How well do first-principles methods describe Sr2WO5 (Pna21)?

Band gap. Calculations give 5.44 eV with DD-r2SCANH with spin-orbit coupling, 3.57 eV with r2SCAN+U, 3.46 eV with r2SCAN meta-GGA and 4.49 eV with HSE06 hybrid DFT. Measurements give 4.0 eV (powder, UV-vis diffuse reflectance).